Computed values

DFT (LDA) predicts that ordered AlAs0.5Sb0.5 (space group R3m) has a volume of 25.3 Å3/atom.
MACE-MPA-0 (machine-learned potential) predicts that OsBa2N2 (space group I4/mmm) has a volume of 23.9 Å3/atom.
DFT-HSE06 gives Na3Ba3As2Bi (space group P-62m) (at 1.5 GPa) a volume of 30.7 Å3/atom.
DFT-PBEsol predicts that copper monoxide (space group Cmce) (-0.5% [100] uniaxial strain) has a volume of 10.1 Å3/atom. Measurements on unstrained CuO (C2/c) find a volume of 9.85 Å³/atom (diffraction).
DFT-PBEsol gives AlB4N5 (space group I-4) (+3% uniaxial strain along [001]) a volume of 6.8 Å3/atom.
DFT-r2SCAN gives GaRu8 (space group I4/mmm) a volume of 13.7 Å3/atom.
DFT-r2SCAN gives CuPd6 (space group C2/m) a volume of 14.5 Å3/atom.
DFT-PBEsol gives Ga3Pt4ErSr2 (space group P-4m2) a volume of 20.6 Å3/atom.